Calculated properties

[DFT (PBE)] monoclinic Pt2PdNiSi4 (Pm, No. 6), at 10 GPa: a = 5.412 Å, cell parameter along the b axis = 3.484 Å, c = 5.851 Å, crystallographic density D_x = 10.05 g/cc, avg. NN distance r_NN = 2.364 Å, smallest first-neighbour distance of platinum = 2.350 Å
[DFT (PBEsol)] trigonal TlIn2P3 (P3m1, No. 156), +1.5% uniaxial strain along [1-100]: a = 4.229 Å, c = 10.23 Å, crystallographic density D_x = 5.582 g/cc, avg. NN distance r_NN = 2.557 Å, smallest first-neighbour distance of phosphorus = 2.544 Å, longest P–X distance (X = first-shell neighbor) = 2.601 Å
[r2SCAN meta-GGA] Ni4GeSi3 (R3), +2.4% biaxial strain in the (0001) plane: a = 6.513 Å, c = 7.700 Å, crystallographic density D_x = 6.897 g/cc, avg. NN distance r_NN = 2.366 Å, smallest first-neighbour distance of germanium = 2.375 Å, longest Ge–X distance (X = first-shell neighbor) = 2.505 Å
[r2SCAN meta-GGA] monoclinic Pb3CdSe4 (C2/m, No. 12): a = 14.18 Å, cell parameter along the b axis = 4.280 Å, c = 7.448 Å, crystallographic density D_x = 7.835 g/cc, avg. NN distance r_NN = 2.945 Å, angle between the a and c axes of the conventional cell = 100.1 deg
[DFT (PBEsol)] hexagonal LuAuSn (P63mc, No. 186), at 4.5 GPa: a = 4.549 Å, c = 7.060 Å, crystallographic density D_x = 12.88 g/cc, avg. NN distance r_NN = 2.780 Å, smallest first-neighbour distance of tin = 2.719 Å, longest Sn–X distance (X = first-shell neighbor) = 3.263 Å
[DFT (PBEsol)] trigonal Al3P2As (P3m1, No. 156), +0.75% uniaxial strain along [0001]: a = 3.911 Å, c = 9.667 Å, crystallographic density D_x = 2.824 g/cc, avg. NN distance r_NN = 2.389 Å, smallest first-neighbour distance of aluminum = 2.378 Å, longest Al–X distance (X = first-shell neighbor) = 2.464 Å
[DFT (PBEsol)] orthorhombic W2GeSi3 (Cmmm, No. 65): a = 6.459 Å, cell parameter along the b axis = 15.81 Å, c = 3.229 Å, crystallographic density D_x = 10.57 g/cc, avg. NN distance r_NN = 2.612 Å, smallest first-neighbour distance of tungsten = 2.608 Å
[DFT (PBE)] α-aluminum fluoride (remark: doubtful): a = 5.050 Å; vs experiment: a = 4.931, c = 12.446 Å (diffraction)
[r2SCAN meta-GGA] orthorhombic CdHg2Zn2S5 (Imm2, No. 44), -1.5% biaxial strain in the (010) plane: a = 3.942 Å, cell parameter along the b axis = 20.62 Å, c = 5.589 Å, crystallographic density D_x = 5.882 g/cc, avg. NN distance r_NN = 2.405 Å, smallest first-neighbour distance of mercury = 2.536 Å
[DFT (PBEsol)] gray antimony (Sb), -1% biaxial strain in the (0001) plane: a = 4.283 Å, c = 11.16 Å, crystallographic density D_x = 6.843 g/cc, avg. NN distance r_NN = 2.922 Å, smallest first-neighbour distance of antimony = 2.922 Å, longest Sb–X distance (X = first-shell neighbor) = 3.286 Å; vs experiment: unstrained Sb (R-3m): density = 6.69 g/cm³ (300 K); unstrained Sb (grey, rhombohedral, R-3m): a = 4.308 Å
[r2SCAN meta-GGA] W2RuIrO8 (Cmm2): a = 6.792 Å, cell parameter along the b axis = 6.804 Å, c = 5.754 Å, crystallographic density D_x = 9.854 g/cc, avg. NN distance r_NN = 1.945 Å
[DFT (PBE)] tetragonal BaCaCd2O4 (P4/mmm, No. 123): a = 4.391 Å, c = 6.937 Å, crystallographic density D_x = 5.787 g/cc, avg. NN distance r_NN = 2.347 Å
[r2SCAN meta-GGA] tetragonal Ba2HfRuO6 (P4/mmm, No. 123), -0.8% biaxial strain in the (001) plane (remark: not the ground state): a = 4.061 Å, c = 8.233 Å, crystallographic density D_x = 7.951 g/cc, avg. NN distance r_NN = 2.193 Å, smallest first-neighbour distance of barium = 2.853 Å, longest Ba–X distance (X = first-shell neighbor) = 2.931 Å
[PBE+D3(BJ)] monoclinic Hf2ZrS6 (C2/m, No. 12), +3% biaxial strain in the (001) plane: a = 19.32 Å, cell parameter along the b axis = 3.720 Å, c = 5.668 Å, crystallographic density D_x = 5.223 g/cc, avg. NN distance r_NN = 2.560 Å, smallest first-neighbour distance of sulfur = 2.556 Å
[PBE+U] EuNi3In6 (Pmmn): a = 4.404 Å, cell parameter along the b axis = 7.653 Å, c = 12.25 Å
[r2SCAN meta-GGA] orthorhombic HfZr2TiO8 (Amm2, No. 38): a = 3.545 Å, cell parameter along the b axis = 7.070 Å, c = 10.42 Å, crystallographic density D_x = 6.826 g/cc, avg. NN distance r_NN = 2.004 Å